Task: estimate the HSE03 result for CHfN$_3$Nb$_3$ [Pm$\bar{3}$m, No. 221].
Answer: bulk modulus B$_0$ 322 GPa

Q: What does HSE06 give for Au$_2$BaLaSn$_2$ [P$\bar{3}$m1, No. 164] (uniaxial strain ∥ [0001]: +0.5%)?
A: The calculated band-gap energy is 0.00 eV.

Task: estimate the TPSS result for AlPtSi [F$\bar{4}$3m, No. 216].
Answer: volume 16.4 Å3/atom

Task: estimate the HSE06 result for As$_4$In$_8$P$_3$Sb [Pm, No. 6].
Answer: volume 28.2 Å3/atom

Q: What does PBEsol give for GeS$_2$ [Fdd2, No. 43] (uniaxial strain ∥ [010]: +0.8%)?
A: The min. optical phonon freq. at Γ (imag. as negative) is 29.73 cm⁻¹.

Task: estimate the PBEsol result for CdF$_6$K$_2$Zn [Fm$\bar{3}$m, No. 225].
Answer: static dielectric constant 17.7

Q: What does M08-HX give for Cl$_3$NaSn [Cmc2$_1$, No. 36]?
A: The calculated smallest direct gap is 5.573 eV.

Q: What does PET-MAD-S 1.6+D3(BJ) (machine-learned potential) give for KLiS$_2$Sn [C2/m, No. 12] (external pressure of 3 GPa)?
A: The min. optical phonon freq. at Γ (imag. as negative) is 30.91 cm⁻¹.

Q: What does r²SCAN give for Al$_2$BaGa$_2$O$_8$Sr [P$\bar{3}$, No. 147]?
A: The volume is 14.1 Å3/atom.

Task: estimate the r²SCAN result for Br$_6$LuRb$_3$ [R$\bar{3}$, No. 148].
Answer: effective mass of electrons 0.41 mₑ

Task: estimate the LDA result for CaZnSn [P63/mmc].
Answer: volume 22.7 Å3/atom
In the lab, CaZnSn (P63mc) shows a volume of 23.86 Å³/atom (diffraction).

Q: What does PBEsol give for Cs4TlCl5 [I4] (-2.4% uniaxial strain along [100])?
A: The volume is 38.8 Å3/atom.

Task: estimate the vdW-DF3-opt2 result for Na$_2$S$_4$SnZn [I$\bar{4}$2m, No. 121].
Answer: volume 24.8 Å3/atom

Task: estimate the PBEsol result for CaGe2O5 [P-1] (+2% biaxial strain in the (100) plane, other dimensions held).
Answer: min. optical phonon freq. at Γ (imag. as negative) 92.31 cm⁻¹

Q: What does PBEsol give for Cu2MgSiSeSTe2 [Cm] (remark: doubtful)?
A: The static dielectric constant is 12.0.

Q: What does PET-OMAD-S (machine-learned potential) give for CdHgMgSe$_3$ [P$\bar{4}$m2, No. 115]?
A: The isotropic shear modulus μ (Hill approximation) is 13.44 GPa, the E$_{Hill}$ is 36.92 GPa, the elastic stiffness c11 is 71.67 GPa, the elastic stiffness c12 is 32.17 GPa, the elastic stiffness c13 is 43.28 GPa and the elastic stiffness c33 is 55.88 GPa.

Q: What does PBEsol give for BaAlGaSn2 [I-4m2]?
A: The ρ is 5.770 g/cm3, the mean NN distance is 2.973 Å, the unit-cell edge length a is 4.741 Å, the cell parameter along the c axis is 12.07 Å and the average distance from the Al site to its 4 nearest neighbors is 2.794 Å.

Task: estimate the evGW@r2SCAN result for AgCl$_5$Cs$_2$FTl [I4mm, No. 107].
Answer: calculated band-gap energy 1.87 eV

Task: estimate the PBEsol result for BeCdSSe [Pmm2, No. 25].
Answer: E$_f$ -0.68 eV/atom

Task: estimate the r²SCAN result for GeIrTi [P$\bar{6}$m2, No. 187] (uniaxial strain ∥ [0001]: +1.5%).
Answer: avg. transverse strain ε$_T$ -0.194 %

Task: estimate the r²SCAN result for Al$_3$Cu$_2$ [P$\bar{3}$m1, No. 164].
Answer: volume 14.5 Å3/atom

Task: estimate the WC result for HgS$_2$Sn [P3m1, No. 156].
Answer: calculated smallest direct gap 0.922 eV

Q: What does r²SCAN give for CMgN$_2$ [R$\bar{3}$m, No. 166] (uniaxial strain ∥ [0001]: -0.5%)?
A: The calculated smallest direct gap is 5.203 eV.

Q: What does r²SCAN give for CdO [Fm$\bar{3}$m, No. 225] (-1.5% biaxial strain parallel to (110))?
A: The volume is 12.8 Å3/atom.
As measured, unstrained CdO (Fm-3m) has a volume of 12.94 Å³/atom (diffraction).

Q: What does r²SCAN give for Al$_2$GaP$_3$ [Immm, No. 71]?
A: The ρ is 3.672 g/cm3, the mean NN distance is 2.520 Å, the unit-cell edge length a is 3.589 Å, the unit-cell edge length b is 5.053 Å, the cell parameter along the c axis is 10.80 Å and the average distance from the P site to its 6 nearest neighbors is 2.537 Å.

Task: estimate the HSE06+D3 result for SSe$_2$ [C2, No. 5] (+1% biaxial strain parallel to (010)).
Answer: unit-cell edge length a 7.886 Å, unit-cell edge length b 4.712 Å, cell parameter along the c axis 4.760 Å, ρ 3.568 g/cm3, mean NN distance 2.204 Å and shortest Se–neighbor distance in the first coordination shell 2.204 Å

Q: What does PET-OMat-S (machine-learned potential) give for MgCu2SnTe4 [I-42m]?
A: The isotropic shear modulus μ (Hill approximation) is 17.05 GPa, the E$_{Hill}$ is 45.11 GPa, the elastic stiffness c11 is 55.52 GPa, the elastic stiffness c12 is 36.36 GPa, the elastic stiffness c13 is 35.36 GPa and the elastic stiffness c33 is 57.74 GPa.

Task: estimate the MACE-MPA-0 (machine-learned potential) result for WCuAl [Imma].
Answer: isotropic shear modulus μ (Hill approximation) 94.00 GPa, E$_{Hill}$ 246.3 GPa, Voigt-Reuss-Hill Poisson ratio ν$_{VRH}$ 0.310, isotropic aggregate V$_P$ 5.525 km/s, shear sound speed (polycrystalline) 2.898 km/s and θ$_D$ from the mean sound velocity 404.6 K

Q: What does r2SCANh+SOC give for double perovskite Ba$_2$O$_6$SbSc (under biaxial strain of +2.25% in the (001) plane, other dimensions fixed)?
A: The calculated band-gap energy is 4.68 eV.
In the lab, unstrained Ba2O6SbSc (Fm-3m) shows a band gap of 4.2 eV (powder, diffuse reflectance).

Task: estimate the HSE06 result for MoSi2-type Zr2Pd [I4/mmm].
Answer: N(E) within ~0.2 eV of E$_F$ 0.526 states/eV per atom and average Fermi velocity 5.611 10⁵ m/s

Q: What does PBEsol+DMFT give for Ru$_3$V [Pm$\bar{3}$m, No. 221]?
A: The max. long-lived d moment (PM state) is 0.142 μB, the maximum short-time (τ = 0) d-shell moment is 1.834 μB and the quasiparticle mass enhancement is 1.226.

Task: estimate the r²SCAN result for Au$_2$PtTi [Cmcm, No. 63].
Answer: E$_f$ -0.47 eV/atom